First-principles data

With r2SCAN, we obtain for CoIr$_3$ (Pm$\bar{3}$m) a cell length a of 3.767 Å, a D$_{calc}$ of 19.74 g/cc, a mean nearest-neighbor separation of 2.664 Å and a mean separation ⟨d⟩ between iridium and its 12 closest neighbors of 2.664 Å.

Calculations on RaSr$_3$S$_4$ (Cmmm) with HSE06 yield a computed largest gap near E$_F$ of 3.330 eV and a computed energy gap between occupied and unoccupied states of 3.330 eV.

With PBEsol, we obtain for BaRh$_2$GeP(100) surface (I4mm) (6.0 Å film) a near-Fermi-level density of states (DOS, window half-width ≈ 0.2 eV) of 0.551 states/eV per atom.

With r2SCAN+rVV10, we obtain for a W-on-Nb substitution in NbCo$_4$Ni (F$\bar{4}$3m) (1 in 4) a substitution energy E$_{sub}$ of 1.1 eV.

With r2SCAN, we obtain for the (11-20) surface of BaAu3Si (R3m) (13.5 Å film) a mean nearest-neighbor separation of 2.599 Å.

Calculations on a neutral Te interstitial in Ga$_8$Te$_3$SeS$_4$ (P1) (32-atom cell) with PBE0-1/3 yield a computed largest gap near E$_F$ of 2.195 eV and a computed energy gap between occupied and unoccupied states of 2.195 eV.

Calculations on Ag$_2$PdSn(11$\bar{2}$0) surface (P$\bar{6}$m2) (9.0 Å film) with HSE06 yield a near-Fermi-level density of states (DOS, window half-width ≈ 0.2 eV) of 0.335 states/eV per atom.

Calculations on Cd$_4$HgS$_4$Te(010) surface (Cm) (4.2 Å film) with r2SCAN yield a CBM depth below vacuum of 3.7 eV.

With HSE06, we obtain for Rh$_5$Pt$_4$(001) surface (I4/mmm) (7.7 Å film) a computed band-gap energy of 0.0 eV.

With r2SCAN, we obtain for a neutral C interstitial in RuPt4NiGe4 (Amm2) (30-atom cell) a near-Fermi-level density of states (DOS, window half-width ≈ 0.4 eV) of 0.439 states/eV per atom.

With SG4, we obtain for Zr$_2$IrZn(001) surface (P2$_1$/m) (12.2 Å film) a near-Fermi-level density of states (DOS, window half-width ≈ 0.2 eV) of 0.786 states/eV per atom.

With r2SCAN, we obtain for a Ru-on-Cu substitution in cupric molybdate-III (1 in 4) (remark: not the ground state) a near-Fermi-level density of states (DOS, window half-width ≈ 0.4 eV) of 0.312 states/eV per atom, a spin polarization ratio near the Fermi energy of -93.34 %, a net magnetic moment of the simulation cell (spin only) of 3 μB and a largest local spin magnetic moment μ$_{spin}$ of 1.121 μB.

Calculations on Al$_2$AsSb (Cm) with r2SCAN yield a near-Fermi-level density of states (DOS, window half-width ≈ 0.4 eV) of 0.274 states/eV per atom.

With HSE06, we obtain for a Si-on-Sn substitution in distrontium stannate (Sr$_2$SnO$_4$) (P4$_2$/ncm) (1 in 4) a computed largest gap near E$_F$ of 4.649 eV and a computed energy gap between occupied and unoccupied states of 4.649 eV. In experiments on undoped Sr2SnO4 (Cmce), the optical gap is 4.6 eV (roughly, at an unstated temperature, by optical absorption).

With r2SCAN+SOC, we obtain for Sr$_2$Au$_2$PAs(11$\bar{2}$0) surface (P$\bar{6}$m2) (4.4 Å film) an E$_{vac}$ − E$_{VBM}$ of 3.7 eV.

With HISS, we obtain for a neutral In-on-P antisite (site 4 of 4) in InAl5P4Sb2 (P3m1) (48-atom cell) a near-Fermi-level density of states (DOS, window half-width ≈ 0.4 eV) of 0.124 states/eV per atom.

Calculations on a nanosheet of NbSn$_3$S$_8$ (P2/m) (1 layer) with mTASK yield an electron work function of 5.5 eV.

With r2SCAN, we obtain for BaMnCoP2 (I-4m2) a cell length a of 3.801 Å, a lattice constant c of 12.42 Å, a D$_{calc}$ of 5.797 g/cc, a mean nearest-neighbor separation of 2.429 Å and a shortest interatomic distance d$_{min}$ of 2.199 Å.

With r2SCAN, we obtain for IrAsTe(001) surface (P2$_1$/c) (12.4 Å film) a specific surface energy of 1.0 J m⁻².

Calculations on Hf$_3$ZnO(110) surface (Cmcm) (9.6 Å film) with r2SCAN+D3(BJ)-ATM yield an electron work function of 3.7 eV.

With r2SCAN, we obtain for ZnSi$_3$O$_7$ (Cc) a cell length a of 6.944 Å, a unit cell dimension b of 7.867 Å and a lattice constant c of 9.155 Å.

With LDA, we obtain for a Sb-on-As substitution (site 4 of 4) in Al$_2$PAs (P1) (1 in 8) (remark: doubtful: it includes the strain energy of another functional's geometry) a substitution energy E$_{sub}$ of 1.0 eV.

Calculations on Hg substituting for Al (4-fold site) in Al4Hf2NbC6 (R-3m) (1 in 16) with r2SCAN yield a near-Fermi-level density of states (DOS, window half-width ≈ 0.4 eV) of 0.197 states/eV per atom.

With r2SCAN, we obtain for tin(IV) oxide (SnO$_2$) (Fd$\bar{3}$m) a cell length a of 8.944 Å, a D$_{calc}$ of 5.596 g/cc, a mean nearest-neighbor separation of 2.100 Å and a shortest interatomic distance d$_{min}$ of 2.100 Å. Experiment gives SnO2 (P42/mnm) a density of 6.99 g/cm³.